HSE06 gives rutile FeF2 [P42/mnm] a spin-alignment-induced bandgap narrowing in HSE06 of 0.28 eV and a HSE06 electronic gap with all magnetic moments aligned parallel of 3.34 eV.

r2SCAN+rVV10 gives silver gallium telluride [P-4m2, #115] a cell volume per atom of 30.2 Å³ per atom. When AgGaTe2 (I-42d) is measured, the volume is 29.51 Å³/atom (diffraction).

r²SCAN predicts that Mn2LaGe2 [I4/mmm, #139] has a mass density of 6.61 g/cm^3 and a D(E_F) of 0.36 per eV per atom.

r²SCAN gives ZnAuGaO3 [R3m] an E_f of -1.41 eV atom⁻¹.